Experimentally, KMnF3 (Pm-3m) has a C44 of 27.27 GPa (perovskite, 293 K, sound velocity). With DFT-LDA, we obtain for cubic potassium manganese fluoride an elastic constant C33 of 145 GPa, an elastic constant C44 of 23.3 GPa and an elastic constant C66 of 23.3 GPa. In the lab, CuBr (F-43m) shows a C44 of 14.7 GPa. Calculations on zinc-blende copper(I) bromide with HSE06+D3 yield an elastic constant C33 of 57.7 GPa, an elastic constant C44 of 15.9 GPa and an elastic constant C66 of 15.9 GPa. With revPBE+D3, we obtain for fluorite-type AuGa₂ an elastic constant C33 of 100 GPa, an elastic constant C44 of 22.4 GPa and an elastic constant C66 of 22.4 GPa. Experiment gives BaClF (P4/nmm) a C33 of 65.6 GPa (sound velocities), a C44 of 20.4 GPa (sound velocities) and a C66 of 23.8 GPa (sound velocities). Calculations on zhangpeishanite (barium fluorochloride) with r2SCAN+D4 yield an elastic constant C33 of 67.3 GPa, an elastic constant C44 of 21.6 GPa and an elastic constant C66 of 25.4 GPa. When K (Im-3m) is measured, the C44 is 1.88 GPa (bcc, single crystal, 295 K, adiabatic). Calculations on bcc potassium with revPBE yield an elastic constant C33 of 3.6 GPa, an elastic constant C44 of 2.5 GPa and an elastic constant C66 of 2.5 GPa. With r2SCANh, we obtain for alpha-tungsten monoboride (space group I4₁/amd) an elastic constant C33 of 641 GPa, an elastic constant C44 of 252 GPa and an elastic constant C66 of 282 GPa. With HSEsol, we obtain for terbium tetraboride (space group P4/mbm) an elastic constant C33 of 475 GPa, an elastic constant C44 of 125 GPa and an elastic constant C66 of 146 GPa. With optB88-vdW, we obtain for dimorphite (As4S3) (space group Pnma) an elastic constant C33 of 14.5 GPa, an elastic constant C44 of 7.2 GPa and an elastic constant C66 of 7.0 GPa. Experimentally, InP (F-43m) has a C44 of 46 GPa. With HSE06+D3, we obtain for zinc-blende indium phosphide an elastic constant C33 of 107 GPa, an elastic constant C44 of 48.5 GPa and an elastic constant C66 of 48.5 GPa. When EuS (Fm-3m) is measured, the C44 is 27.3 GPa (NaCl type, single crystal). Calculations on rock-salt europium sulfide with optB86b-vdW yield an elastic constant C33 of 158 GPa, an elastic constant C44 of 28.6 GPa and an elastic constant C66 of 28.6 GPa. Calculations on Nb₄AlC₃ MAX phase with r2SCAN+rVV10 yield an elastic constant C33 of 367 GPa, an elastic constant C44 of 171 GPa and an elastic constant C66 of 158 GPa. With r2SCAN0, we obtain for zirconium tin carbide MAX phase (space group P6₃/mmc) an elastic constant C33 of 252 GPa, an elastic constant C44 of 107 GPa and an elastic constant C66 of 83.1 GPa. Calculations on α-LiAlSi₂O₆ with r2SCAN+rVV10 yield an elastic constant C33 of 292 GPa, an elastic constant C44 of 104 GPa and an elastic constant C66 of 86.9 GPa. In the lab, Ni2SiO4 (Fd-3m) shows a C44 of 106 GPa (spinel, single crystal, 298 K). With DFT-LDA, we obtain for nickel orthosilicate spinel an elastic constant C33 of 389 GPa, an elastic constant C44 of 87.2 GPa and an elastic constant C66 of 87.2 GPa. When Bi2Te3 (R-3m) is measured, the C33 is 52 GPa (Brillouin scattering near the c axis), the C44 is 27.4 GPa (at room temperature, on a single crystal) and the C66 is 23.35 GPa (single crystal, 300 K, sound velocity). With vdW-DF3-opt2, we obtain for rhombohedral bismuth telluride (space group R3̄m) an elastic constant C33 of 34.8 GPa, an elastic constant C44 of 24.7 GPa and an elastic constant C66 of 24.8 GPa. With GGA-PBE, we obtain for delta-MoN (space group P63mc) an elastic constant C33 of 728 GPa, an elastic constant C44 of 252 GPa and an elastic constant C66 of 175 GPa.